{"compound": "eta-Mn3N2", "space_group": "I4/mmm", "system": "+3% biaxial strain in the (001) plane", "method": "HSE", "D(E) averaged from about 0.4 eV below to about 0.4 eV above EF [states/eV per atom]": 0.147, "maximum phonon frequency at Γ (simulation cell) [1/cm]": 670.0, "maximum atom-resolved spin moment [Bohr magnetons]": 3.974, "ΔE vs. the undeformed cell [meV per atom]": 17.94, "half-trace of the in-plane stress tensor (compression negative) [GPa]": 7.600, "observed": "unstrained Mn3N2 (I4/mmm): ordered moment 3.4 μB (for Mn, 11 K, neutron powder diffraction)"}
{"compound": "Al2BiAsTe4", "space_group": "P2/m", "method": "HISS", "D(E) averaged from about 0.4 eV below to about 0.4 eV above EF [states/eV per atom]": 0.374}
{"compound": "tetragonal Ca2La4PdPt5", "space_group": "I4/mmm", "method": "r2SCAN+SOC", "D(E) averaged from about 0.4 eV below to about 0.4 eV above EF [states/eV per atom]": 0.493}
{"compound": "In2Ga2N3Sb", "space_group": "Pm", "method": "r²SCAN", "D(E) averaged from about 0.4 eV below to about 0.4 eV above EF [states/eV per atom]": 0.116}
{"compound": "V4AlZn5", "space_group": "P1", "method": "GGA-PBEsol", "D(E) averaged from about 0.4 eV below to about 0.4 eV above EF [states/eV per atom]": 0.643, "isotropic shear modulus μ (Hill approximation) [GPa]": 52.50, "Young's modulus (Voigt–Reuss–Hill average) [GPa]": 139.7, "Poisson's ratio νH in the Hill approximation": 0.330, "longitudinal sound velocity vl (polycrystalline) [km s⁻¹]": 5.503, "transverse sound velocity vt of the polycrystalline aggregate [km s⁻¹]": 2.770}
{"compound": "Nb3Al3Si2C4", "space_group": "P-3m1", "method": "AM05", "D(E) averaged from about 0.4 eV below to about 0.4 eV above EF [states/eV per atom]": 0.327}
{"compound": "monoclinic SrMg2In3Pd2", "space_group": "Cm", "method": "r²SCAN", "D(E) averaged from about 0.4 eV below to about 0.4 eV above EF [states/eV per atom]": 0.420, "maximum phonon frequency at Γ (simulation cell) [1/cm]": 332.3, "E_mix (ref. SrMg5Pd2 and SrIn5Pd2, both Immm) [meV per atom]": -69.82}
{"compound": "orthorhombic Ba2Y2AsP", "space_group": "Imma", "method": "r2SCAN+rVV10", "D(E) averaged from about 0.4 eV below to about 0.4 eV above EF [states/eV per atom]": 0.830}